When tetragonal AgGaS2 is calculated with r²SCAN+rVV10, the static k value is 9. Experimentally, it has a static permittivity of 8.37 (chalcopyrite). When CaAu2O4 (I41/a) is calculated with HSE06 hybrid DFT, the formation energy from the elements is -1.0 eV/atom. We ran r2SCAN meta-GGA on BaGa2H2 (P-3m1, #164) and found that its average volume per atom is 18 Å3/atom. In the lab, it shows a volume of 17.40 Å³/atom (diffraction). When CaFe2O4-type SrY2O4 is calculated with HSE06 hybrid DFT, the calculated smallest direct gap is 5.34 eV and the density is 5.36 g/cm^3. In the lab, SrY2O4 (Pnma) shows a band gap of 6.1 eV (vacuum-ultraviolet reflectance) and a density of 5.28 g/cm³ (polycrystal, 298 K, 98.8% dense, geometric measurement). We ran r2SCAN meta-GGA on Zr2Be (I4/mcm, #140) and found that its net magnetic moment μ is 0.0 μB per atom. When LaIn3 (Pm-3m, #221) (element: La) is calculated with a learned potential, harmonic, on a structure that the potential relaxed and DFT didn't, the MLIP-predicted lowest ω_opt(Γ) (< 0 if imaginary) is 75 cm⁻¹, the MLIP highest zone-center phonon frequency without the non-analytical correction is 152 cm⁻¹, the lowest cell-doubling zone-boundary phonon frequency (MLIP, imaginary modes shown as negative) is 24 cm⁻¹, the imaginary soft-mode frequency from an ML potential (most negative value, 0 if none) is 0 cm⁻¹, the maximum phonon frequency (machine-learning potential) is 159 cm⁻¹ and the mean phonon frequency ⟨ω⟩ (MLIP) is 96 cm⁻¹. When KHSe (R3m, #160) is calculated with r²SCAN+rVV10, the density is 2.65 g/cm^3, the energy above the convex hull of competing phases is -71 meV/atom and the crystal binding energy relative to isolated atoms is 2.81 eV/atom. When Hg3SnF6 (Pbca, #61) (no spin) is calculated with r2SCAN meta-GGA, the average volume per atom is 20 Å3/atom.